formula & space group & case & theory & ionisation energy [eV] & measured \\
\hline
ordered Mg$_{0.125}$Zn$_{0.875}$O(10$\bar{1}$0) slab & P3m1 & outermost layer Zn$_2$O$_2$, subsurface Zn$_2$O$_2$ and MgZnO$_2$, from the bulk band edges & DFT-r2SCAN & 6.24 & - \\
La$_2$CF$_2$(01$\bar{1}$1) slab & P$\bar{3}$m1 & outermost layer F, subsurface La, from the bulk band edges & DFT-HSE06 & 3.53 & - \\
disodium manganese diphosphate (Na$_2$MnP$_2$O$_7$) & P$\bar{1}$ & (001) face, outermost layer NaO, subsurface P, from the bulk band edges & r2SCAN+U & 4.41 & - \\
ordered Sr$_{0.75}$Ca$_{0.25}$CuO$_2$(001) slab & Pmmm & outermost layer SrO, subsurface CuO, SrO, CuO and CaO, from the bulk band edges & DFT-r2SCAN & 2.61 & - \\
SrTiO3 & R-3c & (10-14) surface, ending in O over SrTiO, from the bulk band edges & DFT-HSE06 & 7.16 & SrTiO3 (cubic perovskite, Pm-3m): ionisation energy = 7.5 eV ((001) face, photoelectron spectroscopy) \\
ordered BeSnAs$_{0.5}$P$_{1.5}$(11$\bar{1}$) slab & C2 & outermost layer As, subsurface BeSn, from the bulk band edges & DFT-r2SCAN & 5.15 & - \\
La3BiO6 & R-3 & (21-34) surface, ending in LaO2 over La, from the bulk band edges & DFT-r2SCAN & 3.71 & - \\
lanthanum sulphate (La$_2$(SO$_4$)$_3$) & C2/c & (100) face, outermost layer a half layer of O, subsurface S, from the bulk band edges & DFT-HSE06 & 10.27 & - \\
strontium lutetium oxide (SrLu$_2$O$_4$) & Pnma & (100) face, outermost layer a half layer of Sr, subsurface O, from the bulk band edges & DFT-r2SCAN & 3.33 & - \\
barium chromium uranium sulfide (Ba₄Cr₂US₉) & P321, No. 150 & (101̄1) surface plane, top layer BaS, then BaS and Cr, from the bulk band edges & r2SCAN+rVV10 & 4.28 & - \\
BaRu$_2$O$_6$ (barium ruthenium oxide) & P$\bar{3}$1m & (0001) face, outermost layer a half layer of Ba, subsurface 3 O, from the bulk band edges & DFT-r2SCAN & 3.09 & - \\
CaSnSiO$_5$(11$\bar{2}$) slab & C2/c & outermost layer O, subsurface O and O, from the bulk band edges & DFT-HSE06 & 9.43 & - \\